WPt in Pmma, using the VPt cell parameters by LDA -> mean carrier speed at the Fermi energy 4.364 10⁵ m/s
Pt$_{3}$Cd$_{2}$Cu in P$\bar{3}$m1, using the Pt$_{3}$Ag$_{2}$Cu cell parameters by HSE06 (remark: without LO-TO splitting) -> highest optical phonon frequency at Γ 228 cm^-1
Cu$_{2}$SiSe$_{3}$ in Cc by PBEsol -> lowest zone-centre optic mode frequency (negative when imaginary) 50.42 cm^-1
Zr$_{2}$BTe in R$\bar{3}$m by SCAN (remark: doubtful: it includes the strain energy of another functional's geometry) -> ΔH$_{f}$ -0.86 eV/atom
Cs$_{2}$KRbS$_{2}$ in P$\bar{4}$m2 by r2SCAN -> volume 41.3 A^3/atom
SrBi$_{2}$O$_{6}$ in P$\bar{3}$1m by PBEsol (remark: without LO-TO splitting) -> highest optical phonon frequency at Γ 559 cm^-1
K$_{2}$TaNbO$_{6}$ in Imm2 by PET-OMAD-S (machine-learned potential) (remark: doubtful: the cell and its end members may not have kept one structure) -> KNbO$_{3}$–KTaO$_{3}$ mixing energy (Amm2 endmembers as reference) 2.847 meV atom⁻¹
K$_{2}$In$_{2}$Si$_{3}$GeO$_{12}$ in P1 by HSE06 -> KInGe$_{2}$O$_{6}$–KInSi$_{2}$O$_{6}$ mixing energy (C2/c endmembers as reference) 2.711 meV atom⁻¹
RbKO in F$\bar{4}$3m by LDA -> ν$_{H}$ 0.345, longitudinal acoustic velocity (polycrystalline average) 3.813 km s⁻¹, shear sound speed (polycrystalline) 1.854 km s⁻¹, elastic-constant Debye temperature T$_{D}$ 223.4 K
C49 hafnium disilicide in Cmcm, pressure: 8 GPa by LDA (VWN) -> DOS within ~0.2 eV of E$_{F}$ 0.212 states/eV per atom
α-ThSi2-type lanthanum digermanide, +1.5% [001] uniaxial strain by LDA -> calculated bandgap 0.00 eV [experiment: unstrained LaGe2 (ThSi2 type (tI12), I41/amd): band gap = 0 eV (a metal, no gap)]
aluminum monotelluride in Fm$\bar{3}$m, +0.75% [001] uniaxial strain by HSE06 (remark: without LO-TO splitting) -> highest optical phonon frequency at Γ 140 cm^-1
CuPSe in Pmn2$_{1}$ by HSE06 -> DOS within ~0.2 eV of E$_{F}$ 0.291 states/eV per atom
NaSrInF6 in P312, at 10 GPa by MACE-MPA-0 (machine-learned potential) -> volume 14.1 A^3/atom
monoclinic AgCNS by HLE17 -> calculated bandgap 3.39 eV [experiment: AgCNS (C2/c): band gap = 3.4 eV (powder, nanostructure, diffuse reflectance)]
BaSrAl$_{2}$Ga$_{2}$O$_{8}$ in P$\bar{3}$, -0.5% (0001) biaxial strain by HSE06 -> calculated bandgap 5.44 eV